Simulation summary

At the DFT (LDA) level, D1a MoNi4 ((001) in-plane biaxial strain of +3%) shows a cell volume per atom of 11.1 Å^3/atom. Measurements on unstrained MoNi4 (I4/m) find a volume of 11.66 Å³/atom (diffraction).

At the DFT-PBEsol level, NbMo2Si6 (C222) shows a cell volume per atom of 13.6 Å^3/atom.

At the DFT-PBEsol level, Ag3Sb (Pmmn) ((010) in-plane biaxial strain of +1.5%) shows a cell volume per atom of 18.9 Å^3/atom. In experiments on unstrained Ag3Sb (Pmmn), the volume is 19.03 Å³/atom (diffraction).

According to DFT-PBEsol, LaOH (R-3m) has a cell volume per atom of 15.3 Å^3/atom.

At the DFT (r2SCAN) level, Mo2RuNi (P4/mmm) shows a cell volume per atom of 13.7 Å^3/atom.

According to DFT-PBEsol, V5Ni (P2/m) has a cell volume per atom of 12.5 Å^3/atom.

According to DFT (r2SCAN), In2Ga4P3Sb3 (P3m1) has a cell volume per atom of 26.3 Å^3/atom.

According to DFT-PBEsol, BeZn3S4 (P-4m2) has a cell volume per atom of 17.9 Å^3/atom.